First-principles data

PBEsol+U gives TiZrBa₂O₆ (No. 25) a volume of 14 Å³ per atom.
AM05 predicts that AlScN₂ (No. 123) has a volume of 10 Å³ per atom.
Stillinger-Weber (force field) predicts that Zn₃SSe₂ (No. 156) (ε_[11̄00] = +0.5%, uniaxial) has a volume of 22 Å³ per atom.
MACE-MPA-0 (machine-learned potential) predicts that SnGeSi₂O₈ (No. 143) has a volume of 18 Å³ per atom.
GFN1-xTB (tight binding) predicts that wurtzite BeTe (-1.2% biaxial strain parallel to (0001)) has a volume of 21 Å³ per atom.
EAM (force field) gives α-Zr (ε_[0001] = -0.5%, uniaxial) a volume of 23 Å³ per atom. Measurements on unstrained Zr (P63/mmc) find a volume of 23.28 Å³/atom (diffraction).
PBE gives InGaAsSb (Pmm2) (-2.4% uniaxial strain along [100]) a volume of 29 Å³ per atom.
r2SCAN gives KCu2TaSe4 (Ama2) (+2% biaxial strain in the (010) plane) a volume of 27 Å³ per atom. In experiments on unstrained KCu2TaSe4 (Ama2), the volume is 25.52 Å³/atom (diffraction).
r2SCAN gives Mo2Pt3 (P-3m1) a volume of 16 Å³ per atom.
PBE gives Co2AgCu2 (R-3m) a volume of 13 Å³ per atom.
PBEsol gives ZnNa₂ (No. 140) (remark: doubtful: it relaxed to a cell whose proportions differ from the given one's by over 8%) a volume of 26 Å³ per atom.
rev-vdW-DF2 predicts that ReWSe₄ (No. 187) has a volume of 20 Å³ per atom.
PET-OMat-S (machine-learned potential) predicts that Ta₂ZrN₃ (No. 12) (ε_[001] = -0.75%, uniaxial) has a volume of 11 Å³ per atom.
SCAN predicts that VTiHf₂N₄ (No. 65) (+1% biaxial strain parallel to (001)) (remark: doubtful) has a volume of 11 Å³ per atom.
rVV10 gives PbO (No. 129) a volume of 21 Å³ per atom. In experiments on it, the volume is 19.88 Å³/atom (300 K, diffraction).
PET-OMat-S (machine-learned potential) predicts that Mo5Ag2 (Fmmm) has a volume of 16 Å³ per atom.